1. TiNbAl₆ [C2/m, No. 12], (010)-oriented surface, t_film = 9.5 Å: GGA-PBEsol work function Φ 4.41 eV
2. SrMg₂PtGa [I4mm, No. 107]: MVS N(E) within ~0.2 eV of E_F 0.518 states/eV per atom
3. LaSO [Cmce, No. 64]: SevenNet-l3i5 (machine-learned potential) volume per atom 19.7 Å3/atom [experiment: volume 19.43 Å³/atom (diffraction)]
4. Rh₂Co₃Ni [P3m1, No. 156], (11-20)-oriented surface, t_film = 6.4 Å: r2SCAN meta-GGA (remark: doubtful: it includes the strain energy of another functional's geometry) surface energy σ 2.33 J/m2
5. AgZnCdGaTe₄ [Pm, No. 6]: PET-MAD-S 1.6 (machine-learned potential) formation energy per atom -0.41 eV per atom
6. RbCuO₂ [Cmcm, No. 63], (100)-oriented surface, t_film = 7.3 Å: HISS theoretical E_gap 3.11 eV
7. rutile MgF2 [P42/mnm], O substituting for F, under -1% of biaxial strain in the (001) plane, 1 in 16: DFT-LDA total spin moment m_s of the cell 1 μ_B, highest spin magnetic moment among all atomic sites 0.850 μ_B
8. SrCa₄Ag₂ [P2₁/m, No. 11], (001)-oriented surface, t_film = 8.2 Å: MS0 theoretical E_gap 0.00 eV
9. niobium monosulfide (NbS) [P-3m1, No. 164], Bi_Nb defect, 1 of 18 replaced: WC N(E) within ~0.4 eV of E_F 0.620 states/eV per atom
10. TiWMoAl [F-43m, No. 216], (110)-oriented surface, t_film = 6.6 Å: r²SCAN+SOC surface energy σ 2.37 J/m2
11. CoPt₂Ni₃ [Cm, No. 8], (010)-oriented surface, t_film = 3.9 Å: r2SCAN meta-GGA magnetic moment per atom 1.00 μ_B/atom
12. Ra₂CaPtO₆ [Fm-3m, No. 225], neutral Oᵢ defect, 40-atom supercell, referenced to the pure elements: DFT-LDA (remark: doubtful: it includes the strain energy of another functional's geometry) ΔE_f 2.13 eV
13. HfFeNiSi₂ [I-4m2, No. 119]: r2SCAN meta-GGA lattice parameter a 3.712 Å, lattice parameter c 9.624 Å
14. BaMnRhP₂ [F222, No. 22]: PBEsol+DMFT largest persistent d-electron local moment in the paramagnet 0.603 μ_B, maximum equal-time d-shell moment 2.064 μ_B, quasiparticle mass enhancement 1.477
15. Zr3Ti3Ge2P [P-62m]: GGA-PBEsol N(E) within ~0.4 eV of E_F 0.498 states/eV per atom
16. Ta₃In [Pm-3n, No. 223], neutral In_Ta defect, 32-atom supercell, Ta-rich conditions: r²SCAN+SOC ΔE_f -0.29 eV